Task: estimate the DD-r2SCANH with spin-orbit coupling result for Rb2PbF6 (Fm-3m).
Answer: energy by which the lowest direct gap exceeds the band gap with the DD-r2SCANH functional 0.00 eV

Q: What does GGA-PBE give for tetragonal copper manganese indium selenide (CuMn₂InSe₄) (P4₂/nmc)?
A: The net magnetization is 0.00 Bohr magnetons per atom.

Task: estimate the r2SCAN+rVV10 result for BeHCl (Cmc21).
Answer: formation energy -0.90 eV/atom

Q: What does GGA-PBE give for orthorhombic thallium fluoride (Cmcm)?
A: The mass density is 5.83 g/cc, the energy relative to competing phases is -303 meV/atom and the atomisation energy per atom is 3.31 eV/atom.
In experiments on TlF (Pbcm), the cohesive energy is 582 kJ/mol (heats of formation). In experiments on TlF (orthorhombic, Pbcm), the density is 8.36 g/cm³.

Q: What does r2SCAN+U give for triclinic lanthanum nickel tungsten oxide (La₂NiWO₆) (P-1)?
A: The mass density is 8.08 g/cc and the energy relative to competing phases is 157 meV/atom.

Task: estimate the r2SCANh result for ZnGa2GeN4 (I-4).
Answer: calculated minimum direct band gap 2.75 eV, mass density 6.15 g/cc and energy relative to competing phases 21 meV/atom
Experimentally, ZnGa2GeN4 (alloy, P63mc) has a band gap of 3.02 eV.

Q: What does GGA-PBE give for HoPdSi (Pnma) (remark: 4f moments left out)?
A: The net magnetization is 0.00 Bohr magnetons per atom.

Q: What does r²SCAN give for monoclinic As1 Ge1 V1 (P2₁/m) (no spin)?
A: The formation energy is -0.21 eV/atom.